First-principles data

Calculations on Lu<sub>2</sub>In<sub>3</sub>Al<sub>3</sub> (space group Pmm2) (on the lattice of Lu2In3Ga3) with GGA-PBE yield a ⟨d<sub>NN</sub>⟩ of 3.005 angstrom and a mean bond length between the Al site and its 12 nearest neighbours of 3.099 angstrom. Calculations on AgHgN (space group P-6m2) with LDA (remark: without LO-TO splitting) yield an ω<sub>max</sub>(Γ) of 628 cm-1. Calculations on spinel CdIn2O4 (space group Fd-3m) with PET-OMat-S (machine-learned potential) yield a V/N of 14.5 Å³/atom. Measurements on it find a volume of 13.75 Å³/atom (diffraction). Calculations on beta-Si<sub>3</sub>N<sub>4</sub> (-0.5% uniaxial strain along [0001]) with CHGNet 0.3.0+D3(BJ) (machine-learned potential) yield an elastic strain energy of 0.343 meV/atom and a stress along the uniaxial loading direction (positive for tension) of -2.010 GPa. With MACE-MPA-0 (machine-learned potential), we obtain for CdSiN<sub>2</sub> (space group R3m) (at 4 GPa) a V/N of 12.2 Å³/atom. With PET-OMat-S (machine-learned potential), we obtain for HfGeN2 (space group P4/mmm) a ΔH<sub>f</sub> of -0.61 eV atom⁻¹. With r²SCAN, we obtain for Zr<sub>2</sub>TaMoC<sub>4</sub> (space group C2/m) (-3% biaxial strain in the (100) plane) a lattice parameter a of 10.89 angstrom, a lattice constant b of 3.114 angstrom, a c of 5.401 angstrom, a theoretical density of 9.322 g/cm^3, a ⟨d<sub>NN</sub>⟩ of 2.220 angstrom and a shortest center-to-vertex distance in the C coordination polyhedron of 2.195 angstrom. Calculations on MgCu6Zn (space group P4/mmm) with LDA (VWN) yield a theoretical E<sub>g</sub> of 0.00 eV. With GGA-PBE, we obtain for Ga<sub>4</sub>Al<sub>2</sub>P<sub>3</sub>Sb<sub>3</sub> (space group P-4m2) (remark: doubtful: the gap is so narrow that the bands may be inverted) a directionally averaged hole effective mass (harmonic mean) of 0.089 mₑ. Calculations on SiO<sub>2</sub> (space group Pna2<sub>1</sub>) (-3% biaxial strain in the (001) plane) with non-SCC DFTB (tight binding) yield an elastic strain energy of 4.197 meV/atom and a mean in-plane stress σ<sub>∥</sub> (positive = tensile) of -1.644 GPa. Calculations on MoReS2Se2 (space group P-6m2) (+1.6% biaxial strain in the (0001) plane) with PBE+D3(BJ) yield a V/N of 18.3 Å³/atom. With MACE-MPA-0 (machine-learned potential), we obtain for Ga<sub>7</sub>N<sub>3</sub>As<sub>3</sub>Sb (space group R3m) a lowest zone-center optical phonon frequency (negative if imaginary) of 27.48 cm-1. Calculations on ZrOTe (space group I-4m2) with SevenNet-0 (machine-learned potential) yield a V/N of 23.2 Å³/atom. With HSE, we obtain for Cu<sub>2</sub>SnS<sub>3</sub> (space group Cc) (-2.4% uniaxial strain along [010]) a theoretical E<sub>g</sub> of 0.57 eV. Calculations on purple gold (Al<sub>2</sub>Au) with r²SCAN (remark: without LO-TO splitting) yield an ω<sub>max</sub>(Γ) of 263 cm-1. With rev-vdW-DF2, we obtain for WS2 (space group P63/mmc) (on the lattice of WSe2) a theoretical E<sub>g</sub> of 0.65 eV. Experiment gives unstrained WS2 (layer-type, P63/mmc) a band gap of 1.35 eV. With PET-OMat-S (machine-learned potential), we obtain for ScGaB<sub>2</sub>N<sub>4</sub> (space group P-42m) an elastic tensor component C<sub>44</sub> of 13.56 GPa, a ν<sub>VRH</sub> of 0.396, a v<sub>L</sub> (polycrystal) of 8.027 km s⁻¹, a polycrystalline transverse sound velocity of 3.337 km s⁻¹ and a Debye temperature from elastic constants of 537.3 K. With GGA-PBEsol, we obtain for Al3GaN4 (space group Pm-3m) (+0.75% biaxial strain in the (001) plane) a theoretical density of 4.954 g/cm^3, a ⟨d<sub>NN</sub>⟩ of 2.035 angstrom, a shortest center-to-vertex distance in the N coordination polyhedron of 2.035 angstrom, a longest center-to-vertex distance in the N coordination polyhedron of 2.063 angstrom and an out-of-plane strain normal to (001) of -0.598 %. With LAK, we obtain for cubic SrHfO<sub>3</sub> a ν<sub>VRH</sub> of 0.248, a v<sub>L</sub> (polycrystal) of 6.567 km s⁻¹, a polycrystalline transverse sound velocity of 3.803 km s⁻¹ and a Debye temperature from elastic constants of 520.6 K. In the lab, SrHfO3 (orthorhombic perovskite, Pnma) shows a longitudinal speed of sound of 6118 m/s, or 6.118 km/s (ceramic, 298 K, 91% dense, ultrasonic pulse-echo), a transverse speed of sound of 3531 m/s (ceramic, 298 K, 91% dense, ultrasonic pulse-echo) and a Debye temperature of 490 K (ceramic, from elastic constants, 91% dense, ultrasonic pulse-echo). Calculations on beta-Cu<sub>2</sub>P<sub>2</sub>O<sub>7</sub> (at 12 GPa) with GGA-PBE yield a total magnetic moment per atom of 0.00 Bohr magnetons per atom. With r²SCAN, we obtain for Ag<sub>4</sub>Cr<sub>3</sub>AlO<sub>8</sub> (space group C2/m) a total magnetic moment per atom of 0.19 Bohr magnetons per atom. Calculations on AlB<sub>5</sub>N<sub>6</sub> (space group P3m1) with GGA-PBE yield a lattice parameter a of 2.654 angstrom, a c of 13.21 angstrom, a theoretical density of 3.403 g/cm^3, a ⟨d<sub>NN</sub>⟩ of 1.582 angstrom, a shortest center-to-vertex distance in the Al coordination polyhedron of 1.741 angstrom and a longest center-to-vertex distance in the Al coordination polyhedron of 1.909 angstrom. Calculations on TiSnS<sub>4</sub> (space group I-4m2) (at 1.5 GPa) with HSE yield a theoretical E<sub>g</sub> of 1.30 eV. Calculations on body-centered cubic Na with PET-OMAD-S (machine-learned potential) yield an isotropic shear modulus μ (Hill approximation) of 2.15 GPa, a modulus of elasticity (Hill average) of 5.93 GPa, an elastic tensor component C<sub>11</sub> of 8.31 GPa, an elastic tensor component C<sub>12</sub> of 7.85 GPa, an elastic tensor component C<sub>44</sub> of 6.13 GPa and a ν<sub>VRH</sub> of 0.377. In the lab, it shows a shear modulus of 1.7 GPa (295 K, acoustic), a Young's modulus of 6.8 GPa (bcc), a C11 of 7.3 GPa (cubic, single crystal, 298 K, adiabatic), a C12 of 6.22 GPa (cubic, single crystal, 299 K), a C44 of 4.19 GPa (cubic, single crystal, 299 K) and a Poisson's ratio of 0.32 (bcc, polycrystal, derived from measured elastic moduli).